DFT results

## YTaN2 (P3m1), P3m1 order with 38% unlike pairs
r2SCAN results
mean atomic volume: 12.2 Å³/atom

## PSb2Sr3 (P-62m, no. 189)
r2SCAN results
mean atomic volume: 34.4 Å³/atom

## C5H5ClIAs (P21/m), at 3 GPa
rVV10 results
remark: doubtful: the cell isn't fully relaxed
mean atomic volume: 13.4 Å³/atom

## Xe (P63/mmc, no. 194)
LDA results
mean atomic volume: 49.7 Å³/atom

## kesterite-type Cu2S4SnZn
r2SCAN results
mean atomic volume: 19.8 Å³/atom
expt.: volume = 20.02 Å³/atom (293 K, diffraction)

## Cu3Hg5 (P4/mmm, no. 123)
r2SCAN+SOC results
mean atomic volume: 17.8 Å³/atom

## Br3HgK (Pm-3m, no. 221)
vdW-DF3-opt2 results
mean atomic volume: 34.0 Å³/atom

## CoNi4Pt3 (Imm2, no. 44), +2% equibiaxial strain in (100)
PET-OMat-S (machine-learned potential) results
mean atomic volume: 12.9 Å³/atom